DFT results

Calculations on MgLa₂Al (space group #225) with r2SCAN yield a density of 4.670 g/cm³, a mean distance to the nearest neighbour of 3.362 Å, a lattice constant a of 7.764 Å and a mean distance from the La site to its 8 nearest neighbours of 3.362 Å.
Calculations on NaRhTe₂ (space group #166) with r2SCAN yield a hole mass (harmonic mean over directions) of 0.622 m_e.
With r2SCAN, we obtain for Na₂LiFe₃O₆ (space group #12) a volume of 10.1 Å³ per atom.
Calculations on Sc₂O₂S (space group #164) with PBEsol (remark: without LO-TO splitting) yield a highest zone-center phonon of 507 cm⁻¹.
Calculations on Nb₄Rh (space group #87) with PBEsol yield a formation energy of -0.20 eV per atom.
With PBEsol, we obtain for Ni₂AgAl₃ (space group #10) a density of states within about 0.4 eV of the Fermi level of 0.319 states/eV per atom and a highest zone-centre vibration of the computed cell of 349.0 cm⁻¹.
Calculations on NiSn (space group #194) (same cell size and shape as IrSn) with r2SCAN (remark: doubtful) yield a mean Fermi velocity of 6.168 10⁵ m/s.
Calculations on LaCo2Si (space group R-3m) with MACE-MPA-0 (machine-learned potential) yield a lowest optical phonon at the zone centre (negative if imaginary) of 67.11 cm⁻¹.
Calculations on zinc-blende SiGe (space group F-43m) (+1.5% biaxial strain in the (111) plane) with Tersoff (force field) yield an energy relative to the unstrained cell of 5.852 meV/atom and a mean in-plane stress, positive in tension of 2.872 GPa.
Calculations on MgZn₃Te₂SSe (space group #38) with PBEsol yield a formation energy of -0.66 eV per atom.
With HISS+SOC, we obtain for Hf₂TaNbGe₂ (space group #115) a volume of 18.1 Å³ per atom.
With SevenNet-l3i5 (machine-learned potential), we obtain for Mn₆Bi₃Se₂S (space group #12) (remark: not the ground state) a shear modulus (Hill average) of 20.77 GPa, a Young's modulus (Hill average) of 54.09 GPa, a highest zone-centre vibration of the computed cell of 215.7 cm⁻¹, an energy of mixing from Mn2BiS and Mn2BiSe in the R-3m structure of 13.43 meV/atom, a Poisson's ratio (Hill average) of 0.302 and a longitudinal speed of sound in a polycrystal of 3.063 km/s.
With PBEsol, we obtain for Ba₄As₂ClBr (space group #10) a lowest optical phonon at the zone centre (negative if imaginary) of 45.91 cm⁻¹.
With HSE06, we obtain for chalcopyrite ZnSnAs₂ (+1% equibiaxial strain in (001)) a calculated band gap of 0.55 eV. In experiments on unstrained ZnSnAs2 (I-42d), the band gap is 0.7 eV.
Calculations on InAl3P3As (space group Pm) (on the lattice of GaAl3P3As) with evGW0@r2SCAN yield a calculated smallest direct gap of 2.587 eV.
With PET-OMAD-S (machine-learned potential), we obtain for Ti₂MoPd (space group #225) a volume of 15.0 Å³ per atom.
With r2SCAN+rVV10, we obtain for VCrW (space group #107) a formation energy of 0.01 eV per atom.
Calculations on Ca₃Mg (space group #187) with LDA (VWN) yield a density of states within about 0.2 eV of the Fermi level of 1.286 states/eV per atom.
Calculations on VCrNi₈ (space group #83) with OFR2 yield a formation energy of -0.09 eV per atom.
With HSEsol, we obtain for ZrNbAl (space group #194) a density of states within about 0.2 eV of the Fermi level of 0.318 states/eV per atom, a shear modulus (Hill average) of 78.44 GPa, a Young's modulus (Hill average) of 199.3 GPa, an elastic constant C11 of 259.7 GPa, an elastic constant C12 of 116.6 GPa and an elastic constant C13 of 56.65 GPa.
Calculations on Ag2GeS3 (space group Cmc21) with PBEsol yield a lowest optical phonon at the zone centre (negative if imaginary) of 31.40 cm⁻¹.
With r2SCAN, we obtain for Ga2O3 (space group Pbcn) (+1% biaxial strain in the (100) plane) a volume of 9.5 Å³ per atom. Measurements on unstrained Ga2O3 (C2/m) find a volume of 10.44 Å³/atom (273 K, diffraction).
Calculations on SnCd4Se5 (space group I-4) with r2SCAN (remark: without LO-TO splitting) yield a highest zone-center phonon of 180 cm⁻¹.
With rVV10, we obtain for Bi3S3Se2 (space group I4/mmm) a volume of 26.4 Å³ per atom.
With HSE06, we obtain for PbHg2MgTe4 (space group I-4) (on the lattice of CdHg2MgTe4) a mean distance to the nearest neighbour of 2.784 Å and a mean distance from the Pb site to its 4 nearest neighbours of 3.051 Å.
With PET-MAD-S 1.6 (machine-learned potential), we obtain for iron pyrite (FeS₂) (15 GPa) a volume of 12.1 Å³ per atom. In experiments on FeS2 (Pa-3) at ambient pressure, the volume is 13.24 Å³/atom (diffraction).
With HSE06, we obtain for Mg₃Ir₂RhIn₃ (space group #189) a volume of 17.4 Å³ per atom.
With HSE06, we obtain for Ru2Cu (space group R32) a density of states within about 0.2 eV of the Fermi level of 0.903 states/eV per atom.
Calculations on In₅N₂PAs₂ (space group #160) with HSE06 yield a volume of 22.3 Å³ per atom.
With HSE06, we obtain for AlGa₃P₂Sb₂ (space group #5) a formation energy of -0.38 eV per atom.
With PBEsol, we obtain for HfRu₂B₂ (space group #139) a calculated band gap of 0.00 eV.
With PBEsol, we obtain for tetradymite (Te2Bi2S) (space group R-3m) a calculated smallest direct gap of 0.261 eV. In the lab, Te2Bi2S (R-3m) shows a band gap of 0.22 eV (polycrystal, from the Seebeck coefficient against temperature).